Simulation summary

[LDA] ordered W0.5Mo0.5N (P3m1): bulk modulus = 412 GPa
[PBE0@PBE] orthorhombic CaF2: calculated band gap = 10.92 eV; vs experimental value: CaF2 (Fm-3m): band gap 12.0 eV
[PBEsol] Sr2Cu2SiGe (Pmm2), Si_i^0 center, 24-atom supercell, referenced to the pure elements: defect formation energy = 0.50 eV
[HSE03] In2GaAlAs4 (Pmm2): calculated band gap = 1.12 eV
[PBE] beta-Si3N4 (P63/m) (remark: doubtful: it includes the strain energy of another functional's geometry): energy of formation = -1.09 eV/atom; vs experimental value: formation enthalpy -828 kJ/mol (powder, 298.15 K, fluorine combustion calorimetry)
[PBE+U+D3(BJ)] InCu3O2 (R-3m) (remark: doubtful): density of states within about 0.2 eV of the Fermi level = 0.027 states/eV per atom
[PBEsol] ordered Si0.5Ge0.5 (P1): lattice constant a = 3.932 Å, lattice constant b = 6.802 Å, lattice constant c = 6.802 Å
[PBE+D3(BJ)] ordered W0.25Mo0.75S2 (Pmm2), Vac_Mo^0 center (site 1 of 3), 24-site supercell: mean outward shift of the defect site's first shell of neighbours = -0.017 Å, largest shift of a host atom = 0.029 Å
[MACE-MPA-0 (machine-learned potential)] LaRhSb (P-62m): elastic constant C44 = 34.74 GPa, highest zone-centre vibration of the computed cell = 159.8 cm⁻¹, Poisson's ratio (Hill average) = 0.353, longitudinal speed of sound in a polycrystal = 3.877 km/s, transverse speed of sound in a polycrystal = 1.850 km/s, elastic Debye temperature = 216.9 K; vs experimental value: LaRhSb (orthorhombic TiNiSi-type, Pnma): Debye temperature 252 K (calorimetric, heat capacity)
[PBEsol] B1 AlN, (001)-oriented surface, thickness t = 10.1 Å: ionization energy = 4.85 eV; vs experimental value: AlN (P63mc): ionisation energy 9.5 eV (air-exposed epitaxial film, unchanged after sputter and anneal, synchrotron ARUPS)
[SevenNet-l3i5 (machine-learned potential)] ThPt2Si2 (P4/nmm), (100) surface, 4.3 Å film: surface energy = 1.27 J/m2
[PBE] RhSi (P21/c), (001)-oriented surface, thickness t = 7.7 Å: surface energy = 1.46 J/m2